First-principles data

orthorhombic V3BC2 [Pmma] was studied in DFT-r2SCAN, where its mean atomic volume equals 9.2 Å3/atom.

Within DFT-r2SCAN, orthorhombic WRu4 [Cmcm] is found to have a mean atomic volume of 14.0 Å3/atom.

Within r2SCAN+U+rVV10, Zn2MnSnO6 [R-3m] is found to have a mean atomic volume of 11.6 Å3/atom.

Within DFT-r2SCAN, hexagonal MgF2 [P63/mmc] (nonmagnetic calculation) is found to have a mean atomic volume of 10.2 Å3/atom. When MgF2 (P42/mnm) is measured, the volume is 10.73 Å³/atom (diffraction).

rhombohedral Ag2MnV3Se2S6 [R3m] was studied in r2SCAN+rVV10, where its mean atomic volume equals 19.2 Å3/atom.

triclinic NiFe2SiO6 [P-1] was studied in r2SCAN+U, where its mean atomic volume equals 10.5 Å3/atom.

Within r2SCAN+rVV10, orthorhombic LaCr3As3 [Pnma] is found to have a mean atomic volume of 19.6 Å3/atom.

Within DFT-r2SCAN, orthorhombic Ag3AlGe2 [Cmmm] is found to have a mean atomic volume of 18.9 Å3/atom.

orthorhombic YCo2Cu2Al [Cmmm] was studied in DFT-PBEsol, where its mean atomic volume equals 14.1 Å3/atom.

Within DFT-r2SCAN, Sr2NiPd3 [R-3m] is found to have a mean atomic volume of 19.3 Å3/atom.

Within DFT-HSE06, rhombohedral MnO [R-3m] is found to have a mean atomic volume of 10.9 Å3/atom. Experimentally, MnO (Fm-3m) has a volume of 10.99 Å³/atom (diffraction).

Within DFT-r2SCAN, ZrGe2N4 [R-3m] is found to have a mean atomic volume of 12.2 Å3/atom.